Calculated properties

| Formula | Space group | System | Method | Remark | Result | measured |
|---|---|---|---|---|---|---|
| MnP-type PdGe | - | - | PBEsol | - | mean density of states in a window of roughly ±0.2 eV centred on E_F 0.289 states/eV per atom | - |
| Te | - | (10-11) film, about 10 Å thick, with S for the outermost Te | HSE06+D3(BJ) | - | ionisation energy 5.83 eV | - |
| cristobalite-type GeO2 | P4_12_12 | - | r²SCAN | - | computed E_g^dir 4.199 eV | GeO2 (rutile, P42/mnm): band gap 4.68 eV |
| monoclinic SnGe2Te3 | Cm | (010)-oriented surface, t_film = 8.6 Å | LDA | - | computed electronic band gap 0.63 eV | - |
| ilmenite-type ZnGeO3 | - | silicon-for-germanium substitution (SiGe), 1 of 8 replaced | r2SCAN+rVV10 | - | computed largest gap near E_F 3.393 eV; computed HOMO-LUMO gap 3.393 eV | - |
| sulvanite-type Cu3TaS4 | P-43m | chlorine-for-sulfur substitution (ClS), 1 of 16 replaced | SCAN | - | computed largest gap near E_F 1.661 eV; computed HOMO-LUMO gap 0.000 eV | undoped Cu3TaS4 (P-43m): band gap 2.83 eV (powder, optical spectroscopy) |
| ZrSiO | P4/nmm | neutral Zr vacancy, 24-atom cell, from the pure elements | PBE | doubtful: it includes the strain energy of another functional's geometry | formation energy E_f 2.68 eV | - |
| rhombohedral CuCrAsBr | R3m | (11-20)-oriented surface, t_film = 5.6 Å | PBE | - | average nearest-neighbor distance ⟨d_NN⟩ 2.350 angstrom; vertical distance between the film's topmost and bottommost nuclei 4.333 angstrom; minimum atomic pair distance r_min 2.283 angstrom | - |
| cubic lithium oxide (Li2O) | Fm-3m | (110)-oriented surface, t_film = 14.7 Å | PBE | - | ionisation energy 4.88 eV | - |
| rhombohedral Ti2CO | R-3m | (11-20)-oriented surface, t_film = 9.0 Å | LDA | - | work function φ 3.44 eV | - |
| diamond (C) | - | - | PBE | - | atomic volume 5.7 Å³ per atom | volume 5.67 Å³/atom (293 K, diffraction) |
| orthorhombic molybdenum boride (MoB4) | Immm | (110)-oriented surface, t_film = 15.2 Å | revPBE | doubtful: it includes the strain energy of another functional's geometry | specific surface energy 1.82 J m-2 | - |
| triclinic manganese rhenium antimonide (MnReSb8) | P1 | - | MACE-MPA-0 (machine-learned potential) | - | VRH shear modulus G 27.58 GPa; isotropic Young's modulus in the Voigt–Reuss–Hill (VRH) scheme 69.48 GPa; Γ-point frequency of the computational cell's topmost phonon branch 213.8 cm⁻¹; Voigt-Reuss-Hill Poisson ratio ν_VRH 0.260; longitudinal wave velocity of the polycrystalline aggregate 3.354 km s⁻¹; polycrystalline shear wave velocity 1.911 km s⁻¹ | - |
| HfSiO4 | Cmmm | (010) surface, 9.8 Å film | PBEsol | doubtful: it includes the strain energy of another functional's geometry | specific surface energy 1.53 J m-2 | - |
| trigonal W3MoS3Se5 | P3m1 | neutral sulfur-on-selenium antisite (SSe) (site 2 of 5), supercell of 36 atoms | r²SCAN | - | computed largest gap near E_F 0.693 eV; computed HOMO-LUMO gap 0.693 eV | - |
| ε-MoO3 | - | - | HSE06@PBE | - | computed electronic band gap 3.35 eV | MoO3 (orthorhombic alpha-MoO3, Pnma): band gap 3.2 eV |
| α-Ta2C | P-3m1 | - | PBEsol | - | mean density of states in a window of roughly ±0.4 eV centred on E_F 0.289 states/eV per atom | - |
| monoclinic Pt3TeSSe4 | Cm | neutral tellurium-on-selenium antisite (TeSe) (site 4 of 4), 27-atom host supercell, chemical potentials taken from the elemental phases | r2SCAN+D3(BJ) | - | formation energy E_f 0.28 eV | - |
| In2NP | P3m1 | - | PBEsol | - | lattice parameter along the a axis 3.812 angstrom; unit-cell parameter c 6.373 angstrom | - |
| TiPdSi2 | Pmn21 | (100) surface, 7.8 Å film | optB88-vdW | - | work function φ 4.77 eV | - |
| rhombohedral scandium bismuth iron oxide (ScBi2FeO6) | R3 | - | PBE | not the ground state; doubtful: it includes the strain energy of another functional's geometry | ΔH_f -1.77 eV per atom | - |
| scheelite-type PbWO4 | I41/a | - | PBE0 | - | computed largest gap near E_F 5.049 eV; computed HOMO-LUMO gap 5.049 eV | band gap 3.9 eV (scheelite) |
| trigonal zirconium tin carbide (ZrSnC2) | P3m1 | - | PBE | - | lattice parameter along the a axis 3.624 angstrom; unit-cell parameter c 23.18 angstrom | - |
| orthorhombic niobium tungsten oxide (NbWO4) | Cmmm | (100)-oriented surface, t_film = 10.6 Å | r²SCAN | - | work function φ 4.56 eV | - |
| tetragonal intermetallic BaMnAu2 | P4/mmm | (110)-oriented surface, t_film = 4.9 Å | PBEsol | - | average nearest-neighbor distance ⟨d_NN⟩ 2.807 angstrom; vertical distance between the film's topmost and bottommost nuclei 3.248 angstrom; minimum atomic pair distance r_min 2.616 angstrom | - |
| orthorhombic hafnium titanium nitride (HfTiN) | Cmmm | carbon-for-nitrogen substitution (CN) (next to 4 Hf and 2 Ti), 1 of 8 replaced | PBE | - | mean density of states in a window of roughly ±0.4 eV centred on E_F 0.499 states/eV per atom | - |
| monoclinic Hf2ZrS4Te2 | C2/m | - | vdW-DF-C09 | - | atomic volume 25.0 Å³ per atom | - |
| TiVO4 | Cmmm | (010) surface, 13.0 Å film | vdW-DF | - | total magnetic moment per atom 0.17 μB per atom | - |
| 4H-NbSe2 | - | two-dimensional crystal, 1 monolayer | PBEsol | - | work function φ 5.58 eV | NbSe2 (P63/mmc): work function 5.9 eV |
| tetragonal intermetallic Li2Sn5 | P4/mbm | (100)-oriented surface, t_film = 15.3 Å | PBEsol | - | average nearest-neighbor distance ⟨d_NN⟩ 2.974 angstrom; vertical distance between the film's topmost and bottommost nuclei 13.89 angstrom; minimum atomic pair distance r_min 2.900 angstrom | - |
| rhombohedral Si3C | R3m | (11-20)-oriented surface, t_film = 5.1 Å | MACE-MPA-0 (machine-learned potential) | - | specific surface energy 1.10 J m-2 | - |
| buetschliite (K2CaC2O6) | - | strontium-for-potassium substitution (SrK), 1 of 8 replaced | PET-OMat-S+D3(BJ) (machine-learned potential) | - | energy of substitution -1.21 eV | - |